PbVO4 [I4_1/amd] by GGA-PBE -> ΔEf -1.75 eV per atom
silver thioaluminate [R3m] by WC -> calculated Eg 1.63 eV [expt.: AgAlS2 (I-42d): band gap 3.13 eV (single crystal, room-temperature gap)]
PdNi3Ge4 [Pm] by r²SCAN (remark: doubtful: it includes the strain energy of another functional's geometry) -> ΔEf -0.30 eV per atom
Sn8SSe7 [Cm] by RPBE (remark: doubtful) -> harmonic mean of the directional hole effective masses 0.343 m_e
Sr2ZrTiO6 [Pmm2] by LDA (remark: doubtful: it includes the strain energy of another functional's geometry) -> ΔEf -3.58 eV per atom
rock salt scandium(III) nitride [Fm-3m], uniaxial strain ∥ [001]: +1% by GGA-PBEsol -> density of states within about 0.2 eV of the Fermi energy 0.030 states/eV per atom, E(ε) − E(0) 1.216 meV/atom, uniaxial stress (tension positive) 3.614 GPa
PtNi4Zn5 [C2/m], -1.5% uniaxial strain along [100] by PET-OMat-S (machine-learned potential) -> E(ε) − E(0) 0.931 meV/atom, uniaxial stress (tension positive) -1.524 GPa
WMoSe4 [C2/m], -3% uniaxial strain along [010] by CHGNet 0.3.0+D3(BJ) (machine-learned potential) -> E(ε) − E(0) 6.534 meV/atom, uniaxial stress (tension positive) -3.437 GPa
chalcopyrite copper gallium ditelluride by PBEsol+D3 -> effective mass of electrons 0.05 m_e
titanium(IV) oxide(B), uniaxial strain ∥ [001]: +1.2% by GFN1-xTB (tight binding) -> cell volume per atom 10.6 Å³ per atom [expt.: unstrained TiO2 (P42/mnm): volume 10.41 Å³/atom (diffraction)]
Bi3SbTe6 [R3m], -2% isotropic strain within the (0001) plane by PBE+D3(BJ) -> lattice parameter a 4.266 Å, unit cell dimension c 61.70 Å, D_calc 7.757 g/cc, mean NN distance 3.065 Å, shortest Bi–neighbor distance in the first coordination shell 3.047 Å, largest Bi–ligand distance in the first coordination shell 3.223 Å
SnSi3O8 [P2/m], -1.6% biaxial strain in the (001) plane by GGA-PBE -> effective mass of electrons 0.48 m_e
MnFePd [Fmm2] by GGA-PBE -> total magnetic moment per atom 0.00 Bohr magnetons per atom
Na2GaAlO4 [Pc] by SevenNet-0 (machine-learned potential) -> ΔEf -2.26 eV per atom
SnSiO4 [Cmmm] by SevenNet-l3i5 (machine-learned potential) (remark: without LO-TO splitting) -> ω_max(Γ) 800 cm-1
lead zirconate titanate 50/50 [P4mm], uniaxial strain ∥ [110]: -0.5% by CHGNet 0.3.0 (machine-learned potential) -> cell volume per atom 14.3 Å³ per atom
tetragonal barium metatitanate, uniaxial strain ∥ [100]: +1% by rigid-ion Morse (force field) (remark: doubtful) -> E(ε) − E(0) 0.512 meV/atom, uniaxial stress (tension positive) 1.271 GPa
Pb2LaNbO6 [C2/m] by GW (G0W0@PBEsol) -> calculated minimum direct band gap 2.506 eV
Ni3Pd [Fm-3m] by GGA-PBE (remark: doubtful: the cell is unstable against strain in DFT) -> single-crystal elastic constant C11 136.5 GPa, single-crystal elastic constant C12 200.1 GPa, single-crystal elastic constant C44 113.8 GPa
SrAl2ZrO6 [I-42m] by r²SCAN -> effective mass of electrons 1.24 m_e
Ge3Si3N8 [Pm], +3% [100] uniaxial strain, lateral dimensions fixed by GGA-PBE (remark: doubtful) -> E(ε) − E(0) 10.14 meV/atom, harmonic mean of the directional hole effective masses 1.253 m_e
In4AlP5 [R3m], +2% uniaxial strain along [0001] by GGA-PBEsol -> calculated minimum direct band gap 0.745 eV [expt.: Al0.2In0.8P (P63mc): band gap 1.8 eV (nanostructure, 300 K, broad cathodoluminescence peak assigned to the shell)]
wurtzite InP [P63mc], +3% uniaxial strain along [0001] by revPBE (remark: doubtful: the gap is so narrow that the bands may be inverted) -> harmonic mean of the directional hole effective masses 0.072 m_e [expt.: InP (P63mc): hole mass 0.25 m_e (nanostructure, in the basal plane, magneto-photoluminescence up to 29 T)]
LiC [P-6m2] by GGA-PBEsol -> cell volume per atom 7.8 Å³ per atom [expt.: LiC (Immm): volume 11.99 Å³/atom (diffraction)]